First-principles data

Q: What does MACE-MPA-0 (machine-learned potential) give for Cu$_2$PtNiAl$_4$ (Pmmm) (remark: doubtful: it relaxed to a cell whose proportions differ from the given one's by over 8%)?
A: The volume is 13.3 Å³ per atom.

Q: What does PBEsol give for YLuO$_3$ (Pnma)?
A: The volume is 13.3 Å³ per atom.

Task: estimate the PBEsol result for NbW$_2$ (Fd$\bar{3}$m).
Answer: volume 17.1 Å³ per atom

Task: estimate the rVV10 result for ordered Mo$_{0.25}$W$_{0.75}$S$_{1.75}$Te$_{0.25}$ (P3m1).
Answer: volume 19.5 Å³ per atom

Q: What does PET-OMat-S (machine-learned potential) give for Np$_2$Rh$_2$In (P4/mbm)?
A: The volume is 20.9 Å³ per atom.

Q: What does r2SCAN give for Ni8As2P (C2/m) (-1.6% biaxial strain in the (001) plane)?
A: The volume is 11.2 Å³ per atom.

Task: estimate the PBEsol result for CrCo4Rh2Pd (P-4m2) (remark: doubtful).
Answer: volume 11.9 Å³ per atom

Task: estimate the rev-vdW-DF2 result for TaSn$_2$Pt$_2$Se$_{10}$ (C2/m).
Answer: volume 23.5 Å³ per atom

Task: estimate the PET-MAD-S 1.6 (machine-learned potential) result for Hg$_2$SnS$_2$Te (I4/mmm).
Answer: volume 25.3 Å³ per atom

Task: estimate the OFR2 result for InN (P-6m2).
Answer: volume 13.1 Å³ per atom
As measured, InN (P63mc) has a volume of 15.39 Å³/atom (diffraction).

Q: What does PET-OMat-S (machine-learned potential) give for ordered Ta$_{0.5}$Nb$_{2.5}$W$_2$Co (I4mm)?
A: The volume is 16.3 Å³ per atom.

Q: What does r2SCAN give for Pb5SnSe3S3 (P4/mmm)?
A: The volume is 27.8 Å³ per atom.

Q: What does MACE-MPA-0 (machine-learned potential) give for chalcopyrite CdSnAs$_2$ (+2% [100] uniaxial strain)?
A: The volume is 29.5 Å³ per atom.

Task: estimate the AM05 result for HgPtF6 (#148).
Answer: volume 14.8 Å³ per atom

Q: What does r2SCAN+D3(BJ) give for C$_2$ZnN$_2$S$_2$ (C2/m) (at 0.5 GPa)?
A: The volume is 16.1 Å³ per atom.

Task: estimate the mBEEF result for KSeO4 (P-1).
Answer: volume 17.7 Å³ per atom

Q: What does r2SCAN+D3(BJ) give for TiMo$_3$S$_6$Te$_2$ (P3m1) (+1.6% biaxial strain parallel to (0001))?
A: The volume is 20.2 Å³ per atom.

Task: estimate the r2SCAN result for Ba2Ag4In3Ga (P-4m2) (+0.5% uniaxial strain along [110]).
Answer: volume 26.3 Å³ per atom

Task: estimate the MACE-MPA-0 (machine-learned potential) result for TiRuPtCu (Pmmm) (at 6 GPa).
Answer: volume 13.7 Å³ per atom

Q: What does r2SCAN give for Zr$_6$GeSb (Pm$\bar{3}$)?
A: The volume is 21.3 Å³ per atom.

Task: estimate the PET-OMat-S (machine-learned potential) result for TiS (P-6m2).
Answer: volume 14.9 Å³ per atom
In the lab, TiS (R-3m) shows a volume of 14.86 Å³/atom (diffraction).

Q: What does PBEsol give for TiNiPt$_2$AlGa (Amm2)?
A: The volume is 14.0 Å³ per atom.

Q: What does PBEsol+D3(BJ) give for Ba$_2$OTe (P4/nmm)?
A: The volume is 30.1 Å³ per atom.
In experiments on it, the volume is 31.49 Å³/atom (200 K, diffraction).

Task: estimate the SevenNet-0 (machine-learned potential) result for TiVO4 (Pmc21) (+1.5% biaxial strain in the (001) plane).
Answer: volume 17.1 Å³ per atom